DFT results

1. C54 TiGe2 [Fddd], -0.5% equibiaxial strain in (001): r2SCAN cell volume per atom 15.7 Å³ per atom [measured: unstrained TiGe2 (Fddd): volume 15.97 Å³/atom (diffraction)]